Computed values

Compound  Symmetry  Case  Functional  Remark  Result  observed
CuAu-I-type GaAs<sub>0.5</sub>Sb<sub>0.5</sub>  -  -  PET-MAD-S 1.6+D3(BJ) (machine-learned potential)  -  volume per atom 25.3 Å³ per atom  -
tetragonal Cs<sub>2</sub>CuScBr<sub>6</sub>  P4/mmm, No. 123  -  PBEsol  -  volume per atom 30.4 Å³ per atom  -
body-centered cubic potassium  -  -  PBEsol  -  K<sub>0</sub> 4 GPa  bulk modulus = 3.4 GPa (from measured elastic constants)
trigonal GeSi<sub>3</sub>C<sub>3</sub>Sn  P3m1, No. 156  +3% equibiaxial strain in (0001)  GFN1-xTB (tight binding)  -  volume per atom 15.0 Å³ per atom  -
rhombohedral Cs<sub>2</sub>HgS<sub>2</sub>O<sub>6</sub>  R-3m, No. 166  -  MACE-MPA-0+D3(BJ) (machine-learned potential)  without LO-TO splitting  highest phonon wavenumber at q = 0 (without LO–TO splitting) 825 cm-1  -
orthorhombic ordered TaAs<sub>0.5</sub>P<sub>0.5</sub>  Imm2, No. 44  -  r2SCAN  -  unit-cell edge length a 3.365 Å; b lattice parameter 3.401 Å; cell parameter along the c axis 11.58 Å; density 11.72 g cm⁻³; average nearest-neighbour interatomic distance 2.551 Å; minimum first-shell coordination distance d<sub>min</sub> of As 2.601 Å  -
trigonal SnSi<sub>5</sub>C<sub>6</sub>  P3m1, No. 156  uniaxial strain ε = +3% along [0001]  MACE-MPA-0 (machine-learned potential)  -  volume per atom 11.7 Å³ per atom  -
monoclinic Fe<sub>7</sub>Co<sub>6</sub>Ni  P2/m, No. 10  +1% equibiaxial strain in (001)  PBEsol  -  electronic DOS in a window of about ±0.4 eV centered on the Fermi energy 0.853 states/eV per atom; spin polarization P close to the Fermi level -64.46 %; largest atomic spin magnetic moment 2.790 μB  -